Formula; Space group; Theory; Result; lab value
Mg2ScRuO6; P1; r²SCAN; E_hull (compound itself excluded from the hull) 25 meV atom⁻¹; -
fergusonite yttrium orthoniobate; C2/c; r²SCAN; "theoretical density 5.53 g/cm^3; E_hull (compound itself excluded from the hull) -113 meV atom⁻¹; crystal binding energy relative to isolated atoms 7.12 eV per atom"; density = 5.52 g/cm³
Th2Pt2Sn; P4/mbm; r²SCAN; enthalpy of formation -1.2 eV per atom; -
strontium manganese trioxide; Pnma; r²SCAN+U; volume per atom 13 Å³/atom; SrMnO3 (P63/mmc): volume = 11.64 Å³/atom (diffraction)